Computed values

Task: estimate the GW (G0W0 from PBE) result for BAlP2 in P3m1.
Answer: calculated smallest direct gap 2.051 eV

Task: estimate the B3LYP result for tetragonal HfTiZr₂O₈ in I4̄2m ((001) in-plane biaxial strain of +2.25%, no out-of-plane cell relaxation).
Answer: calculated smallest direct gap 5.357 eV

Task: estimate the DFT (LDA) result for tetragonal Hf₃TiO₈ in P4̄m2.
Answer: calculated smallest direct gap 2.244 eV

Task: estimate the revTPSS result for monoclinic Tl₂BiSbTe₄ in C2/m (uniaxial ε_[100] = +1.5%, ε⊥ = 0).
Answer: calculated smallest direct gap 0.380 eV

Q: What does DFT-HSE06 give for a nanosheet of Sb₂Se₃ (in-plane strain: +1%, biaxial)?
A: The calculated smallest direct gap is 1.304 eV.

Task: estimate the DFT-PBEsol result for hexagonal MgTe in P6₃mc.
Answer: calculated smallest direct gap 2.378 eV
When MgTe (F-43m) is measured, the band gap is 3.6 eV.

Task: estimate the DFT-r2SCAN result for tetragonal K₂BrI in P4/mmm.
Answer: calculated smallest direct gap 4.731 eV

Task: estimate the B3LYP result for anatase TiO₂ in I4₁/amd (-2% isotropic strain within the (001) plane).
Answer: calculated smallest direct gap 4.427 eV
In experiments on unstrained TiO2 (anatase, I41/amd), the smallest direct gap is 3.5 eV.

Q: What does DFT-PBE give for trigonal GaAlSb₂ in P3m1?
A: The calculated smallest direct gap is 0.177 eV.

Task: estimate the HSE06@PBE result for rhombohedral KLuS₂ in R3̄m (at p = 0.5 GPa).
Answer: calculated smallest direct gap 4.322 eV

Q: What does DFT-PBEsol give for Ruddlesden-Popper Sr2HfO4 in I4/mmm?
A: The calculated smallest direct gap is 3.762 eV.

Task: estimate the HSEsol result for ZrSiO4 in Cmmm.
Answer: calculated smallest direct gap 2.954 eV

Task: estimate the PBE0 result for tetragonal SiGe₅N₈ in I4̄.
Answer: calculated smallest direct gap 4.466 eV

Q: What does DFT-PBE give for monoclinic ScYAl₂N₄ in P2/m?
A: The calculated smallest direct gap is 0.705 eV.

Task: estimate the HSE06@PBE result for orthorhombic GeSnO₂ in Pmm2.
Answer: calculated smallest direct gap 1.196 eV

Task: estimate the HSE06@PBE result for monoclinic GeSiO₄ in P2₁ (-1.5% isotropic strain within the (001) plane).
Answer: calculated smallest direct gap 5.940 eV